First-principles data

Bi2 Ge1 Te4 [R-3m], atomically thin sheet, 2 ML / rev-vdW-DF2 / cleavage energy: 0.33 J/m2
Pb6 S3 Se1 Sn4 Te6 [C2] / MACE-MPA-0 (machine-learned potential) / volume: 31.6 Å³/atom
Ce1 Cu2 Ge2 [I4/mmm], Ge-site Si (Si_Ge), 1 of 10 replaced / PBE / lattice constant a: 4.156 Å / lattice constant c: 10.18 Å / mean distance from the doped site to its 5 nearest neighbours: 2.388 Å / change in volume per atom: -0.754 %
Ga1 Li1 S2 [P-3m1], S-site Br (Br_S), 1 of 18 replaced / rSCAN / theoretical widest gap near the Fermi level: 1.857 eV / theoretical gap between filled and empty levels: 0.000 eV; vs expt.: undoped Ga1 Li1 S2 (orthorhombic Pna21): band gap = 4.15 eV (single crystal, optical absorption)
trigonal Te [P3121], (0001) surface, 4.0 Å film / HSEsol / theoretical band gap: 0.00 eV; vs expt.: bulk Te (hexagonal, P3121): band gap = 0.33 eV
Cu2 O2 Sr1 [I41/amd], O-site N (N_O), 25% N doping / PBEsol+D3(BJ) (remark: doubtful: the moment doesn't fit the electron count, so bands are partly filled on this k-mesh) / net spin moment of the cell: 0.781 μB / largest spin moment on one atom: 0.138 μB
C1 Ge1 Pb2 [R3m], (11-20) slab, 8.2 Å slab / PBEsol (remark: doubtful: the cells may differ in a second way, such as a distortion that only some of them made, so their differences needn't come from the stated change) / density of states within about 0.2 eV of the Fermi level: 0.398 states/eV per atom
B3 AlSb, (110) slab, 6.5 Å slab / PET-OMat-S (machine-learned potential) / surface energy: 0.55 J/m2
Ge1 Se1 Sn1 Te1 [Pm] / LDA (remark: doubtful: it includes the strain energy of another functional's geometry) / energy of formation: -0.19 eV/atom
Au1 Co1 Si4 [R-3m], (11-20) slab, 5.9 Å slab / PBEsol / theoretical band gap: 0.00 eV
PtCoO2 delafossite, (11-20) slab, 8.4 Å slab / PBE+U / work function: 4.67 eV
Nb1 Pt1 S6 Sn1, atomically thin sheet / PBEsol (remark: doubtful) / work function: 5.05 eV